Nb2RhAl3 [P63/mmc] / r²SCAN / volume 15.4 Å³ per atom
ZnSnS2 [#8] / rVV10 (remark: doubtful: it relaxed to a cell whose proportions differ from the given one's by over 8%) / volume 23.0 Å³ per atom
NbZrSb [#62] / GGA-PBEsol / volume 20.4 Å³ per atom
MgRu2Ge2 [I4/mmm] / PET-OMAD-S (machine-learned potential) / volume 16.8 Å³ per atom
scheelite-type lithium lutetium fluoride / HSE / volume 11.6 Å³ per atom
RhLa2CaS6 [#148] / SevenNet-0 (machine-learned potential) / volume 23.7 Å³ per atom
V4PdAu3Ni16 [P-43m] / r²SCAN / volume 11.8 Å³ per atom
TlMgO6I [#149] / GGA-PBEsol / volume 12.4 Å³ per atom
Zn3La2Mg [#123] / r²SCAN / volume 23.3 Å³ per atom
TaHf3Sb4 [#146] / r²SCAN / volume 21.4 Å³ per atom
Mg3SiO [#74] / r²SCAN / volume 14.6 Å³ per atom
RhNi4 [I4/m] / GGA-PBEsol / volume 11.1 Å³ per atom
AlGa2InPN3 [#8] / MACE-MPA-0 (machine-learned potential) / volume 14.4 Å³ per atom
AlSb (aluminum antimonide) [#136] / GGA-PBEsol / volume 30.9 Å³ per atom [measured: AlSb (F-43m): volume = 28.86 Å³/atom (diffraction)]
CdRbKCl2Br2 [#63] / HSE / volume 33.3 Å³ per atom
rutile VO2 [P42/mnm] / MACE-MPA-0 (machine-learned potential) / volume 10.3 Å³ per atom [measured: volume = 9.77 Å³/atom (diffraction)]
Al3CoTa2 [#194] / PET-OMat-S (machine-learned potential) / volume 14.7 Å³ per atom
SrAg2Zn [R3m] / LDA / volume 22.7 Å³ per atom
ZnIr3Ru2 [#123] / GGA-PBEsol / volume 13.7 Å³ per atom
La4Ag2As4SO [Cm] / r²SCAN / volume 24.3 Å³ per atom
CoTeMoO6 [#18] / r2SCAN+rVV10 (remark: not the ground state) / volume 12.8 Å³ per atom [measured: volume = 13.10 Å³/atom (diffraction)]
Co2Fe [#11] / MACE-MPA-0 (machine-learned potential) / volume 11.4 Å³ per atom
HfTiVSi2Ge [Pmmn] / PET-OMat-S (machine-learned potential) / volume 15.6 Å³ per atom
InWO4 [#65] / r2SCAN+rVV10 / volume 11.9 Å³ per atom